Computed values

spinel HgCr2S4 / r2SCAN+D3 (remark: D3 may have made this false; with HSE06's ε∞) / maximum Gamma-point phonon wavenumber with the LO-TO correction 392 cm-1
C15 LuRh2 (Fd-3m) / BLYP / average volume per atom 18.2 Å^3/atom; vs expt.: volume = 16.58 Å³/atom (diffraction)
CdSb-type ZnSb / OFR2 / K_0 58 GPa; vs expt.: bulk modulus = 54.8 GPa (roughly, at 300 K, from ultrasonic elastic constants)
Er2CdS4 spinel / BEEF-vdW / a-axis length 11.259 Å; vs expt.: a = 11.1 Å (spinel)
fluorite CdF2 / HSE06+D3 / K_0 110 GPa; vs expt.: bulk modulus = 106 GPa
Cd1 Cs1 Se3 Tb1 (Cmcm, No. 63) / PBE0 / a-axis length 4.294 Å / lattice constant b 16.195 Å / lattice parameter c 11.186 Å; vs expt.: a = 4.261, b = 15.832, c = 11.11 Å (153 K, diffraction, on the paper's own axes)
Eu3Fe5O12 garnet / DFT-LDA / average volume per atom 11.1 Å^3/atom; vs expt.: volume = 12.20 Å³/atom (diffraction)
Cr1 Cu1 O2 (R-3m, No. 166) / HSEsol / Cr spin moment 2.43 μ_B; vs expt.: ordered moment = 2.8 μB (single crystal, for Cr, 5 K, neutron diffraction)
B4 W1 (P63/mmc, No. 194) / r2SCAN+D4 / formation enthalpy -0.26 eV per atom
Na1 O10 Te4 Y1 (P42/nbc, No. 133) / SCAN / formation enthalpy -1.72 eV per atom
B3 Ca4 Gd1 O10 (Cm, No. 8) / vdW-DF3-opt2 / magnetic moment per atom 0.39 μB/atom
wurtzite CdS (P63mc) / B3LYP (remark: without LO-TO splitting) / highest Γ-point phonon frequency 285 cm-1; vs expt.: CdS (F-43m): highest zone-centre phonon = 246 cm⁻¹ (film, 4.1 nm, 100 K, in situ resonant Raman)
zircon-type LuPO4 (I41/amd) / vdW-DF3-opt2 / average volume per atom 11.6 Å^3/atom; vs expt.: volume = 11.45 Å³/atom (diffraction)
Zr2InC MAX phase / HSEsol / average volume per atom 17.9 Å^3/atom
B2 Co3 Y1 (P6/mmm, No. 191) / r2SCAN+rVV10 / longitudinal wave velocity v_l 7.33 km/s / transverse sound velocity v_t 4.37 km/s / θ_Debye 653 K; vs expt.: Debye temperature = 573 K (calorimetric, specific heat)
hexagonal LuMnO3 (P63cm, No. 185) / rVV10 / elastic tensor component C33 333 GPa / elastic tensor component C44 92.6 GPa / elastic tensor component C66 54.7 GPa
perovskite KCuF3 (I4/mcm) / HSEsol / calculated energy gap 4.34 eV
monoclinic TlGaSe2 (C2/c) / r2SCAN-L / a-axis length 10.892 Å / lattice constant b 10.881 Å / lattice parameter c 15.934 Å / β 99.77 °; vs expt.: a = 10.772, b = 10.771, c = 15.636 Å (monoclinic layered, literature crystal structure, on the paper's own axes)
In3 Lu5 (P63/mcm, No. 193) / revPBE / formation enthalpy -0.33 eV per atom
I6 Pb5 S2 (C2/m, No. 12) / AM05 / a-axis length 14.816 Å / lattice constant b 4.440 Å / lattice parameter c 14.865 Å / β 98.84 °; vs expt.: a = 14.338, b = 4.437, c = 14.552 Å (single crystal, single-crystal X-ray diffraction, on the paper's own axes)
brownmillerite-type Sr2Co2O5 (Ima2, No. 46) / revPBE+D3 / calculated energy gap 0.00 eV
A15 Nb3Ir / r2SCAN+D3 / a-axis length 5.124 Å; vs expt.: a = 5.131 Å (A15, 298 K)
Se5 Th2 (Pbcn, No. 60) / OFR2 / formation enthalpy -1.69 eV per atom
P1 Re2 (Pnma, No. 62) / revPBE+D3 / elastic tensor component C33 562 GPa / elastic tensor component C44 244 GPa / elastic tensor component C66 195 GPa